Q: What does DFT-r2SCAN give for Os8 Pd1 W1 (space group Amm2)?
A: The formation enthalpy is 0.0 eV atom⁻¹.

Task: estimate the r2SCAN+U result for Ni8 O9 (space group P-31m).
Answer: calculated E$_{g}$ 0.0 eV

Q: What does r2SCAN+rVV10 give for Al1 Br1 S1 (space group P3m1)?
A: The calculated monolayer E$_{g}$,dir − E$_{g}$ is 0.29 eV, the IP of the freestanding monolayer is 6.28 eV, the ΔE$_{vac}$ across an isolated layer is 0.95 eV, the calculated band gap shift of the free-standing single layer relative to the bulk is -0.07 eV and the net magnetic moment per unit area of a freestanding monolayer is 0 μB per nm².

Task: estimate the DFT-r2SCAN result for B1 C2 Lu1 Mg1 (space group I-4m2).
Answer: mass density 4.59 g/cc, E$_{hull}$ (compound itself excluded from the hull) 173 meV/atom and cohesive energy per atom 5.70 eV atom⁻¹

Q: What does DFT-PBE give for Ni1 O4 W1 (space group P4$_{2}$/m)?
A: The formation enthalpy is -1.6 eV atom⁻¹.
Experiment gives Ni1 O4 W1 (monoclinic, P2/c) a formation enthalpy of -1.9499 eV/atom (298 K).

Task: estimate the DFT-r2SCAN result for Br4 Cl1 Cs1 La2 (space group I4/mcm).
Answer: formation enthalpy -2.1 eV atom⁻¹

Task: estimate the DFT-PBE result for Gd5 Ni3 (space group P6$_{3}$/mcm).
Answer: magnetization M 0.0 μ_B/atom

Task: estimate the DFT-r2SCAN result for Ag1 Ga2 Li1 Te4 (space group I-4).
Answer: magnetization M 0.0 μ_B/atom

Q: What does DFT-r2SCAN give for B8 Co1 Fe3 (space group Pm)?
A: The formation enthalpy is -0.1 eV atom⁻¹.

Task: estimate the DFT-r2SCAN result for B2 H1 Mo2 Ni1 (space group P4/mbm).
Answer: modulus of rigidity 142 GPa and elastic modulus (E) 369 GPa

Task: estimate the G0W0@r2SCAN, before the exciton result for Ge1 H3 Rb1 (space group P2$_{1}$/m).
Answer: calculated QP gap E$_{g}$ (G₀W₀, no e–h interaction) 4.33 eV

Q: What does DFT-r2SCAN give for Be3 Ni5 (space group P4/mmm)?
A: The formation enthalpy is -0.3 eV atom⁻¹.

Q: What does r2SCAN+rVV10, at 300 K with vibrations give for ε-FeO(OH) (space group Pmn2$_{1}$)?
A: The r2SCAN volume at 300 K including vibrational effects is 8.25 Å^3/atom.
In experiments on FeO(OH) (Pmn21), the volume is 8.19 Å³/atom (diffraction).

Q: What does DFT-HSE06 give for perovskite RbMnF$_{3}$ (space group Pm-3m)?
A: The lowering of the HSE06 energy gap when all spins are set parallel is 1.37 eV and the HSE06 band gap E$_{g}$ for ferromagnetic ordering is 4.11 eV.

Task: estimate the DFT-PBE result for cubic EuTiO$_{3}$.
Answer: modulus of rigidity 99.9 GPa and elastic modulus (E) 252 GPa
Measurements on EuTiO3 (Pm-3m) find a Young's modulus of 280 GPa (from the resonant ultrasound elastic moduli of Li et al.).

Q: What does r2SCAN, harmonic give for ordered In$_{0.5}$Al$_{0.5}$S (space group I4/mcm)?
A: The frequency of the lowest-lying optic mode at the Brillouin-zone centre (r²SCAN, imaginary taken as negative) is -68 cm^-1, the r2SCAN wavenumber of the highest optical mode at Γ excluding the non-analytical term is 496 cm^-1, the ω$_{min}$ at cell-doubling q-points (r2SCAN, negative if imaginary) is -52 cm^-1, the r2SCAN imaginary soft-mode frequency (most negative value, 0 if none) is -68 cm^-1 and the maximum phonon energy ħω_max (r²SCAN) is 496 cm^-1.

Task: estimate the DFT-PBE result for Cr2 O4 Pb1 (space group Fd-3m).
Answer: mass density 6.91 g/cc, E$_{hull}$ (compound itself excluded from the hull) 116 meV/atom and cohesive energy per atom 4.99 eV atom⁻¹

Task: estimate the DFT-r2SCAN result for Li2 Se2 Ti1 (space group P-3m1).
Answer: calculated E$_{g}$ 0.7 eV

Q: What does r2SCAN+rVV10 give for As2O3 (space group P21)?
A: The V/N is 18 Å^3/atom.
In the lab, As2O3 (P21/c) shows a volume of 15.30 Å³/atom (diffraction).

Task: estimate the r2SCAN+U result for Be1 Co3 Li1 Ni1 O8 (space group R3m) (no spin).
Answer: mass density 5.30 g/cc

Q: What does DFT-HSE06 give for O4 Pb1 Sr3 (space group Pm-3m)?
A: The calculated E$_{g}$ is 2.2 eV.

Task: estimate the DFT-r2SCAN result for Au1 Te1 U1 (space group Pnma).
Answer: magnetization M 1.0 μ_B/atom

Task: estimate the DFT-r2SCAN result for As1 F6 Na3 (space group Aem2).
Answer: V/N 14 Å^3/atom

Q: What does r2SCAN+rVV10 give for Br8 K3 Na3 Tl2 (space group R-3m)?
A: The formation enthalpy is -1.6 eV atom⁻¹.

Q: What does DFT-r2SCAN give for CoFeVO4 (space group Imma)?
A: The maximum local magnetic moment is 3.51 μ_B and the magnetization is 0.00 T.

Task: estimate the r2SCAN+rVV10 result for CaBiS2Cl (space group Pnma).
Answer: formation enthalpy -1.6 eV atom⁻¹

Q: What does r2SCAN+rVV10 give for CdCl2-type NiCl$_{2}$ (space group R-3m)?
A: The modulus of rigidity is 18 GPa and the elastic modulus (E) is 46 GPa.

Q: What does r2SCAN+U give for Fe1 Mn2 Nb1 O6 (space group R3)?
A: The mass density is 5.27 g/cc and the E$_{hull}$ (compound itself excluded from the hull) is 36 meV/atom.

Q: What does DFT-r2SCAN give for Gd1 K1 O2 (space group R-3m)?
A: The V/N is 17 Å^3/atom.

Task: estimate the DFT-r2SCAN result for S1 Si1 Te1 (space group R-3).
Answer: magnetization M 0.0 μ_B/atom

Task: estimate the r2SCAN+U+rVV10 result for Cl6 Cr1 K2 Mg1 (space group I4/mmm).
Answer: maximum local magnetic moment 3.44 μ_B, magnetization 0.19 T and min(E$_{non}$-FM) − E$_{FM}$ 1.3 meV per magnetic atom

Task: estimate the DFT-PBE result for K2B3O4F(BF4)2 (space group P1).
Answer: mass density 2.02 g/cc, E$_{hull}$ (compound itself excluded from the hull) 13 meV/atom and cohesive energy per atom 5.57 eV atom⁻¹